Q: What does r2SCAN give for Cr2SiB2 [No. 194]?
A: The enthalpy of formation is -0.12 eV/atom.

Task: estimate the PBE result for Sr2AuBrF2 [P4mm].
Answer: enthalpy of formation -2.60 eV/atom

Task: estimate the r2SCAN+rVV10 result for Na2SiS3 [No. 9].
Answer: enthalpy of formation -1.12 eV/atom

Q: What does PBE give for BiAlSiO5 [C2/c]?
A: The enthalpy of formation is -2.34 eV/atom.

Measurements on KTaO3 (perovskite, Pm-3m) find a formation enthalpy of -1408 kJ/mol (powder, calorimetry).
Q: What does r2SCAN give for KTaO3 [No. 148]?
A: The enthalpy of formation is -2.89 eV/atom.

Task: estimate the HSE06 result for ordered In0.5Al1.5Te3 [No. 1].
Answer: enthalpy of formation -0.53 eV/atom

In the lab, SiO2 (alpha quartz, P3121) shows a formation enthalpy of -910.94 kJ/mol, or -3.1471 eV/atom.
Q: What does r2SCAN+rVV10 give for SiO2 [C2/m] (no spin)?
A: The enthalpy of formation is -3.02 eV/atom.

Task: estimate the r2SCAN result for Cs2CeO3 [No. 36].
Answer: enthalpy of formation -2.52 eV/atom

Task: estimate the r2SCAN result for LuRh4Al3 [Cmmm].
Answer: enthalpy of formation -1.07 eV/atom

Experimentally, AlPO4 (berlinite, P3121) has a formation enthalpy of -1692 kJ/mol (298 K).
Q: What does r2SCAN give for AlPO4 [No. 12] (spin-paired calculation)?
A: The enthalpy of formation is -2.83 eV/atom.

Q: What does PBE give for TlSrF4 [P4/mmm]?
A: The enthalpy of formation is -2.79 eV/atom.

Q: What does BEEF-vdW give for YReOs2B2 [Cmmm]?
A: The enthalpy of formation is -0.27 eV/atom.

Q: What does HSEsol give for Cs2PdSb2 [No. 63]?
A: The enthalpy of formation is -0.62 eV/atom.

Task: estimate the HSE06 result for LiYS2 [P4/mmm].
Answer: enthalpy of formation -1.97 eV/atom

Task: estimate the r2SCAN result for Y4Pd3 [C2/m].
Answer: enthalpy of formation -0.80 eV/atom

Task: estimate the r2SCAN+U result for Li2AlCrO4 [No. 10].
Answer: enthalpy of formation -2.72 eV/atom

Q: What does r2SCAN give for EuAuGe [P63/mmc]?
A: The enthalpy of formation is -0.78 eV/atom.

When UO3 (orthorhombic) is measured, the formation enthalpy is -1223.8 kJ/mol, or -3.171 eV/atom (298 K).
Q: What does r2SCAN give for UO3 [No. 127] (spin-paired calculation)?
A: The enthalpy of formation is -3.23 eV/atom.

Task: estimate the r2SCAN result for NH4FeO2 [I-42d].
Answer: enthalpy of formation -0.88 eV/atom

Q: What does PBE give for NbFeAs [No. 189]?
A: The enthalpy of formation is -0.42 eV/atom.

Q: What does r2SCAN give for cubic Pb2MgTeO6?
A: The enthalpy of formation is -1.61 eV/atom.

Task: estimate the r2SCAN result for GdAuAl [No. 62].
Answer: enthalpy of formation -0.82 eV/atom

Task: estimate the r2SCAN result for LaPt2Si [No. 141].
Answer: enthalpy of formation -1.23 eV/atom

Q: What does r2SCAN+rVV10 give for ZnMn2S3 [Cm]?
A: The enthalpy of formation is -0.99 eV/atom.